First-principles data

Crystal; Space group; Method; Average volume per atom [A^3/atom]; measured
tantalum borate; No. 141; r²SCAN; 8.8; volume = 8.82 Å³/atom (diffraction)
SnHgBaS₄; No. 40; r2SCAN+rVV10; 27.9; SnHgBaS4 (Pnn2): volume = 27.66 Å³/atom (diffraction)
ScSF; Cmcm; r²SCAN; 17.0; -
Cu2MgSiTe4; I-42m; HSE; 28.0; -
CdSmCsSe₃; No. 63; r2SCAN+rVV10; 31.8; volume = 31.66 Å³/atom (153 K, diffraction)
Li2Mn2O3; R-3m; r2SCAN+U; 9.7; -
MnFe2Ga3; Cmmm; r²SCAN; 13.2; -
K₄P₃; No. 63; r²SCAN; 30.0; volume = 29.86 Å³/atom (diffraction)